{"formula": "MnBe2Al2", "sg": "P-1", "xc": "r²SCAN", "largest atomic moment [μB]": 2.67, "magnetisation [T]": 0.00, "size of the spin polarisation at Fermi level [%]": 0.0, "lead of parallel spins over the best other order [meV per magnetic atom]": -93}
{"formula": "Ta2VN3", "sg": "P3", "xc": "r²SCAN", "remark": "the magnetic order is undecided", "largest atomic moment [μB]": 0.23, "magnetisation [T]": 0.00, "size of the spin polarisation at Fermi level [%]": 0.0, "lead of parallel spins over the best other order [meV per magnetic atom]": -1}
{"formula": "Ra2AuPb", "sg": "Fm-3m", "xc": "r²SCAN", "largest atomic moment [μB]": 0.50, "magnetisation [T]": 0.07, "size of the spin polarisation at Fermi level [%]": 67, "lead of parallel spins over the best other order [meV per magnetic atom]": 36}
{"formula": "V3Pd7PH4", "sg": "Pmmm", "xc": "PBEsol", "largest atomic moment [μB]": 1.21, "magnetisation [T]": 0.20, "size of the spin polarisation at Fermi level [%]": 31}
{"formula": "Mn3GeC", "sg": "R-3m", "xc": "PBE", "largest atomic moment [μB]": 1.46, "magnetisation [T]": 0.00, "size of the spin polarisation at Fermi level [%]": 0.0, "lead of parallel spins over the best other order [meV per magnetic atom]": -26}
{"formula": "La3Pb", "sg": "Pm-3m", "xc": "r²SCAN", "largest atomic moment [μB]": 0.24, "magnetisation [T]": 0.10, "size of the spin polarisation at Fermi level [%]": 15, "lead of parallel spins over the best other order [meV per magnetic atom]": 3}
{"formula": "MnFe4CoSi2", "sg": "R3m", "xc": "r²SCAN", "largest atomic moment [μB]": 2.86, "magnetisation [T]": 1.58, "size of the spin polarisation at Fermi level [%]": 5, "lead of parallel spins over the best other order [meV per magnetic atom]": 17}
{"formula": "Fe2Be3Zn", "sg": "R-3m", "xc": "PBE", "largest atomic moment [μB]": 2.21, "magnetisation [T]": 0.80, "size of the spin polarisation at Fermi level [%]": 34, "lead of parallel spins over the best other order [meV per magnetic atom]": 77}
{"formula": "KFeSe2", "sg": "C2/m", "xc": "r²SCAN", "largest atomic moment [μB]": 3.33, "magnetisation [T]": 0.00, "lead of parallel spins over the best other order [meV per magnetic atom]": -508, "observed": "KFeSe2 (C2/c): ordered moment 3 μB (for Fe, give or take 0.2)"}
{"formula": "TiVBe2Si2", "sg": "P-3m1", "xc": "r²SCAN", "remark": "the magnetic order is undecided", "largest atomic moment [μB]": 0.58, "magnetisation [T]": 0.00, "size of the spin polarisation at Fermi level [%]": 0.0, "lead of parallel spins over the best other order [meV per magnetic atom]": -4}
{"formula": "Nb4Mn4GaSb3", "sg": "P-43m", "xc": "PBE", "largest atomic moment [μB]": 1.80, "magnetisation [T]": 0.32, "size of the spin polarisation at Fermi level [%]": 91, "lead of parallel spins over the best other order [meV per magnetic atom]": 58}
{"formula": "C15 ZrZn2", "sg": "Fd-3m", "xc": "r²SCAN", "largest atomic moment [μB]": 0.70, "magnetisation [T]": 0.26, "size of the spin polarisation at Fermi level [%]": 12, "lead of parallel spins over the best other order [meV per magnetic atom]": 51, "observed": "saturation magnetisation 0.04 T"}
{"formula": "KZnSn", "sg": "P63/mmc", "xc": "r2SCAN+rVV10", "largest atomic moment [μB]": 0.12, "magnetisation [T]": 0.07, "size of the spin polarisation at Fermi level [%]": 45, "lead of parallel spins over the best other order [meV per magnetic atom]": 16}
{"formula": "BaNi2Ge", "sg": "Pmmn", "xc": "r²SCAN", "largest atomic moment [μB]": 0.03, "magnetisation [T]": 0.03, "size of the spin polarisation at Fermi level [%]": 12}
{"formula": "KSr3UO6", "sg": "R-3c", "xc": "r²SCAN", "remark": "the magnetic order is undecided", "largest atomic moment [μB]": 0.89, "magnetisation [T]": 0.00, "lead of parallel spins over the best other order [meV per magnetic atom]": 0.0}
{"formula": "Ti2NiH2", "sg": "I4/mmm", "xc": "r²SCAN", "largest atomic moment [μB]": 0.41, "magnetisation [T]": 0.29, "size of the spin polarisation at Fermi level [%]": 24, "lead of parallel spins over the best other order [meV per magnetic atom]": 9}
{"formula": "FeTi2S4", "sg": "Fd-3m", "xc": "r²SCAN", "largest atomic moment [μB]": 3.13, "magnetisation [T]": 0.18, "size of the spin polarisation at Fermi level [%]": 100, "lead of parallel spins over the best other order [meV per magnetic atom]": 35}
{"formula": "Lu2FeN3", "sg": "Immm", "xc": "r²SCAN", "largest atomic moment [μB]": 2.17, "magnetisation [T]": 0.00, "lead of parallel spins over the best other order [meV per magnetic atom]": -186}
{"formula": "L10 TiRh", "xc": "r²SCAN", "remark": "the magnetic order is undecided", "largest atomic moment [μB]": 0.28, "magnetisation [T]": 0.00, "size of the spin polarisation at Fermi level [%]": 0.0, "lead of parallel spins over the best other order [meV per magnetic atom]": -2}
{"formula": "V2OBr4", "sg": "C2/m", "xc": "r2SCAN+rVV10", "largest atomic moment [μB]": 1.39, "magnetisation [T]": 0.00, "lead of parallel spins over the best other order [meV per magnetic atom]": -3}
{"formula": "millerite (nickel(II) sulfide)", "sg": "R3m", "xc": "r²SCAN", "largest atomic moment [μB]": 0.57, "magnetisation [T]": 0.00, "size of the spin polarisation at Fermi level [%]": 0.0, "lead of parallel spins over the best other order [meV per magnetic atom]": -5, "observed": "NiS (P63/mmc): ordered moment 1.5 μB (for Ni, just below the first-order magnetic transition)"}
{"formula": "chromium sulfide chloride (CrSCl)", "sg": "Pmn21", "xc": "r2SCAN+rVV10", "largest atomic moment [μB]": 2.78, "magnetisation [T]": 0.62, "lead of parallel spins over the best other order [meV per magnetic atom]": 3.1}
{"formula": "iridium tetrafluoride (IrF4)", "sg": "Fdd2", "xc": "optB86b-vdW", "largest atomic moment [μB]": 0.44, "magnetisation [T]": 0.18, "size of the spin polarisation at Fermi level [%]": 100, "lead of parallel spins over the best other order [meV per magnetic atom]": 17}
{"formula": "Tb2CuO4", "sg": "I4/mmm", "xc": "r²SCAN", "remark": "4f moments left out", "largest atomic moment [μB]": 0.48, "magnetisation [T]": 0.00, "lead of parallel spins over the best other order [meV per magnetic atom]": -48}